Computed values

At the HISS level, LaZnAl [P4/nmm] shows a volume of 24.0 Å³/atom.
At the DFT-PBEsol level, CoNi5 [P2/m] shows a density of states within about 0.4 eV of the Fermi level of 1.339 states/eV per atom, a spin polarisation near the Fermi level of -70.01 %, a highest zone-centre vibration of the computed cell of 308.8 cm⁻¹ and a largest spin moment on one atom of 1.767 μB.
At the DFT-r2SCAN level, intermetallic Sc3CoPd2 [P4/mmm] shows a net magnetic moment of 0.15 μB/atom.
According to DD-r²SCANH, BaBeSbH [P3m1] has a calculated smallest direct gap of 2.798 eV.
According to DFT-r2SCAN, CaZn3SeTe3 [R3m] (P = 4 GPa) has a change in volume of -7.362 %.
At the DFT (LDA) level, CaYAgIn [F-43m] (remark: doubtful: it includes the strain energy of another functional's geometry) shows a formation energy of -0.43 eV/atom.
At the DFT-r2SCAN level, gallium indium nitride (GaIn3N4) [Pmn2_1] shows a volume of 14.4 Å³/atom.
According to HSE06+D3(BJ), Zr2S3Se [C2/m] has a volume of 22.6 Å³/atom.
According to DFT-r2SCAN, sodium rhodium fluoride (NaRhF6) [R-3] (-2.4% (0001) biaxial strain, out-of-plane dimension fixed) has a calculated band gap of 0.00 eV.
According to PET-MAD-S 1.6+D3(BJ) (machine-learned potential), C2F6S [P2_1/m] (P = 2 GPa) (remark: without LO-TO splitting) has a highest zone-center phonon frequency of 1800 cm-1.
According to DFT-r2SCAN, TiSi (titanium monosilicide) [P4/mmm] has a density of states within about 0.2 eV of the Fermi level of 0.481 states/eV per atom and a mean Fermi velocity of 5.138 10⁵ m/s.
At the DFT-r2SCAN level, vanadium titanium tantalum oxide (VTiTaO6) [P4_2nm] shows a lattice constant a of 4.652 Å, a lattice constant c of 9.000 Å, a density of 6.408 g/cm³ and a mean distance to the nearest neighbour of 1.968 Å.
According to PBE0, In4GaAs4Sb [I-4m2] (-0.75% equibiaxial strain in (001)) has a calculated band gap of 0.77 eV.
According to BEEF-vdW, intermetallic HfZrRh6 [P4/mmm] (keeping the HfNbRh6 lattice) has a density of states within about 0.2 eV of the Fermi level of 0.865 states/eV per atom.
According to PET-OMAD-S (machine-learned potential), MgHg2S3 [Cmc21] has a volume of 24.3 Å³/atom.
According to DFT-r2SCAN, intermetallic BaCuZnSn [R3m] (keeping the BaCuZnAl lattice) (remark: without LO-TO splitting) has a highest zone-center phonon frequency of 230 cm-1.
According to HISS, PtAu2 [Cmcm] has a density of states within about 0.2 eV of the Fermi level of 0.222 states/eV per atom.
According to DD-PBE0, GaSBr [C2/m] has a calculated band gap of 4.29 eV.
According to MACE-MPA-0 (machine-learned potential), Ta3NbAs4O4 [P1] has a volume of 16.0 Å³/atom.
According to HISS, BAlNAs [R3m] has a volume of 12.5 Å³/atom.
According to DFT-HSE06, MgY3C [Pm-3m] (+2% uniaxial strain along [110]) has a calculated band gap of 0.00 eV.
At the DFT (LDA) level, open-framework silicon (Si24) [Cmcm] (-1% equibiaxial strain in (010)) shows an energy relative to the unstrained cell of 2.353 meV/atom and a mean in-plane stress, positive in tension of -1.799 GPa.
At the DFT-r2SCAN level, SnSi7 [I-42m] (-1% biaxial strain in the (001) plane) shows a lattice constant a of 5.521 Å, a lattice constant c of 11.22 Å, a density of 3.062 g/cm³, a mean distance to the nearest neighbour of 2.373 Å, a shortest distance from Sn to its first shell of neighbours of 2.550 Å and a longest distance from Sn to its first shell of neighbours of 2.550 Å.
At the DFT-PBEsol level, Li2SnGeSe2S2 [Cm] (remark: doubtful) shows a mean electron effective mass of 0.42 m_e.
At the PBEsol+SOC level, intermetallic MnAu5 [P-62m] (P = 6 GPa) shows a density of states within about 0.2 eV of the Fermi level of 0.423 states/eV per atom, a largest spin moment on one atom of 3.942 μB and a largest orbital moment on one atom, in size of 0.066 μB.
At the DFT-r2SCAN level, Y3PS2 [P-3m1] shows a lattice constant a of 3.947 Å, a lattice constant c of 9.663 Å, a density of 4.607 g/cm³ and a mean distance to the nearest neighbour of 2.772 Å.
According to PET-OMAD-S (machine-learned potential), scandium gallium nitride (Sc6GaN7) [I4/mmm] has a lowest optical phonon at the zone centre (negative if imaginary) of 35.57 cm⁻¹.
At the PBEsol+DMFT level, HfTiSe2Te2 [P2/m] (-2% uniaxial strain along [010]) shows a largest lasting moment of a d shell in the paramagnet of 0.120 μB, a largest instantaneous moment of a d shell of 1.513 μB and a mass enhancement of the quasiparticles of 1.106.
According to MN12-SX, α′-gallium(III) sulfide [Cc] has a calculated band gap of 3.01 eV. Experimentally, it has a band gap of 3.05 eV (monoclinic, single crystal, 300 K, thermoreflectance).
At the optB88-vdW level, intermetallic TaNb5 [Cmmm] shows a density of states within about 0.2 eV of the Fermi level of 1.505 states/eV per atom.
At the DFT-PBEsol level, stannite copper cadmium germanium sulfide shows a formation energy of -0.44 eV/atom.
According to DFT-PBEsol, PbSiGe2 [C2/m] (uniaxial [010] strain of +2%) has a calculated band gap of 0.00 eV.